Calculated properties

According to PBEsol+SOC, Sc4TiNbIn6 (space group I4/mmm) has an electronic DOS in a window of about ±0.4 eV centered on the Fermi energy of 0.847 states/eV per atom and a maximum local spin moment of 0.000 μB.
At the r²SCAN level, L12 ZrRh3 (space group Pm-3m) (+3.6% biaxial strain in the (111) plane) shows an electronic DOS in a window of about ±0.2 eV centered on the Fermi energy of 0.886 states/eV per atom, a mean Fermi velocity ⟨vF⟩ of 4.355 10⁵ m/s, an energy difference ΔE with respect to the unstrained lattice of 52.28 meV per atom and an average of the two in-plane principal stresses (tension taken as positive) of 13.97 GPa.
According to r²SCAN, Hf2NbRh6Zn3 (space group Immm) (-0.75% uniaxial strain along [010]) has an a-axis length of 4.406 Å, a lattice parameter b of 6.148 Å, a unit-cell edge length c of 13.21 Å, a mass density of 11.72 g cm⁻³, a mean distance to the closest neighbouring atom of 2.666 Å and a distance from rhodium to the closest atom in its first coordination shell of 2.649 Å.
According to LDA, MgTe (magnesium telluride) (space group C2/m) has an average volume per atom of 30.7 A^3/atom. Measurements on MgTe (P63mc) find a volume of 33.00 Å³/atom (diffraction).
At the AM05 level, Li2CdIn (space group F-43m) shows an E_form of -0.30 eV/atom.
According to r2SCAN+D3(BJ), InGaSSe2 (space group R3m) has a lowest ω_opt(Γ) (< 0 if imaginary) of 36.19 cm^-1.
At the r²SCAN level, Co4Si (space group I4/m) shows an electronic DOS in a window of about ±0.2 eV centered on the Fermi energy of 0.720 states/eV per atom, a spin polarization near the Fermi level of -52.67 % and a maximum local spin moment of 1.673 μB.
At the CAM-B3LYP level, Ba2NaAuO4 (space group P4/mmm) shows a lowest ω_opt(Γ) (< 0 if imaginary) of 65.48 cm^-1.